Within r2SCAN+rVV10, SnHgCuAgTe4 (I-4) (remark: without LO-TO splitting) is found to have a highest optical phonon frequency at Γ of 186 cm-1. Within r2SCAN, Rb3TlIn2O6 (C2/m) (remark: without LO-TO splitting) is found to have a highest optical phonon frequency at Γ of 468 cm-1. ordered InSn0.5Si0.5P2 (Fmm2) was studied in r2SCAN (remark: without LO-TO splitting), where its highest optical phonon frequency at Γ equals 483 cm-1. In experiments on Si (diamond cubic, Fd-3m), the highest zone-centre phonon is 520 cm⁻¹ (single crystal, micro-Raman). clathrate-I silicon was studied in r2SCAN (remark: without LO-TO splitting), where its highest optical phonon frequency at Γ equals 484 cm-1. SrCl2·6H2O (P321) was studied in r2SCAN+rVV10 (remark: without LO-TO splitting), where its highest optical phonon frequency at Γ equals 3666 cm-1. Within r2SCAN, Lu6UO12 (R-3) (remark: without LO-TO splitting) is found to have a highest optical phonon frequency at Γ of 734 cm-1. When TiNb2O7 (monoclinic Wadsley-Roth, C2/m) is measured, the highest zone-centre phonon is 998.1 cm⁻¹ (powder, nanostructure, Raman spectroscopy). TiNb2O7 (titanium niobium oxide) (Cm) was studied in r2SCAN (remark: has imaginary modes; without LO-TO splitting), where its highest optical phonon frequency at Γ equals 1038 cm-1. Within r2SCAN, TiO5Se (C2/c) (remark: has imaginary modes; without LO-TO splitting) is found to have a highest optical phonon frequency at Γ of 1023 cm-1. Within r2SCAN, ScCu2O4 (C2/c) (remark: without LO-TO splitting) is found to have a highest optical phonon frequency at Γ of 679 cm-1. CdCa2P2 (Cmc21) was studied in r2SCAN (remark: without LO-TO splitting), where its highest optical phonon frequency at Γ equals 295 cm-1. Within r2SCAN+U+rVV10, MnCO5 (P1) (remark: without LO-TO splitting) is found to have a highest optical phonon frequency at Γ of 1495 cm-1. TlCuHfS3 (Cmcm) was studied in r2SCAN (remark: without LO-TO splitting), where its highest optical phonon frequency at Γ equals 347 cm-1. Pt2Te3 (R-3m) was studied in r2SCAN+rVV10 (remark: without LO-TO splitting), where its highest optical phonon frequency at Γ equals 179 cm-1. Within r2SCAN+rVV10, YbCsBr3 (Pm-3m) (remark: has imaginary modes; without LO-TO splitting) is found to have a highest optical phonon frequency at Γ of 172 cm-1. Within r2SCAN, KSb4F13 (I-4) (remark: without LO-TO splitting) is found to have a highest optical phonon frequency at Γ of 577 cm-1. Within r2SCAN+rVV10, NH8F5 (I41/a) (remark: without LO-TO splitting) is found to have a highest optical phonon frequency at Γ of 3420 cm-1. RuU2C2 (I4/mmm) was studied in r2SCAN (remark: without LO-TO splitting), where its highest optical phonon frequency at Γ equals 581 cm-1. Within r2SCAN+rVV10, V2ZnO2F8 (P-1) (remark: without LO-TO splitting) is found to have a highest optical phonon frequency at Γ of 1130 cm-1. Within r2SCAN+rVV10, Bi4Au3La3 (I-43d) (remark: without LO-TO splitting) is found to have a highest optical phonon frequency at Γ of 132 cm-1. paraelectric hexagonal GaYO3 was studied in r2SCAN (remark: has imaginary modes; without LO-TO splitting), where its highest optical phonon frequency at Γ equals 733 cm-1. Measurements on CrSi2 (P6222) find a highest zone-centre phonon of 456 cm⁻¹ (the highest Raman-active mode, at 295 K, by Raman spectroscopy, on a single crystal). Within r2SCAN, CrSi2 (chromium disilicide) (Fddd) (remark: without LO-TO splitting) is found to have a highest optical phonon frequency at Γ of 512 cm-1. SnCoZnO4 (Imma) was studied in r2SCAN+U (remark: without LO-TO splitting), where its highest optical phonon frequency at Γ equals 644 cm-1. Within r2SCAN+rVV10, Sn2TeS3 (C2/m) (remark: without LO-TO splitting) is found to have a highest optical phonon frequency at Γ of 312 cm-1. CaWP2O8 (C2/m) was studied in r2SCAN+U (remark: has imaginary modes; without LO-TO splitting), where its highest optical phonon frequency at Γ equals 1216 cm-1.